CaCu2Se2 (P-3m1), on the lattice of CaCu2S2
functional: HSE12s
me*: 0.19 m_0

AuCd2GaS4 (I-42m)
functional: HSE06
me*: 0.15 m_0

monoclinic C2I4O2Pt2 (C2/c, monoclinic)
functional: r2SCAN+rVV10
remark: doubtful
me*: 2.07 m_0

BaGa2B2S7 (R32)
functional: r2SCAN
me*: 0.75 m_0

Pb3Zn3S2Se4 (Cm)
functional: LDA
me*: 0.43 m_0

tetragonal bismuth oxyselenide (I4/mmm, tetragonal)
functional: r2SCAN
me*: 0.18 m_0
experiment: electron mass 0.13 m_e (in the basal plane, Shubnikov-de Haas oscillations)

Na2LiWO3F3 (R3)
functional: HSE06
me*: 2.82 m_0

Sr3HfZrO7 (I4mm)
functional: r2SCAN
me*: 0.55 m_0

monoclinic BaSr2CaTe4 (P2/m, monoclinic)
functional: WC
remark: doubtful
me*: 0.30 m_0

tetragonal Li5PS (P4/mmm, tetragonal)
functional: MS2
me*: 0.49 m_0

cubic lanthanum zirconate (Fd-3m, cubic), (001) plane strained biaxially by -2%
functional: SCAN
me*: 1.00 m_0

hexagonal NaLuTe2 (P63/mmc, hexagonal)
functional: r2SCAN+SOC
me*: 0.46 m_0

C4Cl3CoO4Ge (R3), at 2 GPa
functional: optB88-vdW
remark: doubtful: the cell isn't fully relaxed
me*: 2.29 m_0

CdSiF6 (R-3)
functional: BEEF-vdW
me*: 0.63 m_0

Ag2SiS3 (Cmc21)
functional: mBJ
me*: 0.34 m_0

wolframite-type manganese tungstate
functional: SCAN
remark: doubtful
me*: 2.36 m_0

triclinic C7H5Br2NO2 (P-1, triclinic), uniaxial [010] strain of +2%, laterally clamped
functional: r2SCAN+D3(BJ)
remark: doubtful
me*: 5.98 m_0

BaCaCdSb2 (Cmc21)
functional: r2SCAN
me*: 0.29 m_0

monoclinic La3AuO6 (P2/m, monoclinic)
functional: r2SCAN
me*: 1.31 m_0

monoclinic C10H4Br4N2 (Cc, monoclinic), pressure: 2 GPa
functional: r2SCAN-L
me*: 2.74 m_0

rhombohedral Pb2Mg3S4Se (R3m, rhombohedral)
functional: PBEsol
me*: 0.71 m_0

monoclinic C6H6S6 (P21/c, monoclinic), uniaxial [010] strain of +2.4%, laterally clamped
functional: r2SCAN+D3(BJ)
me*: 1.61 m_0

orthorhombic In2Ga3P5 (Imm2, orthorhombic)
functional: r2SCAN+D4
me*: 0.12 m_0

cubic NaAg2AlF6 (Fm-3m, cubic), pressure: 6 GPa
functional: GLLB-SC
me*: 0.53 m_0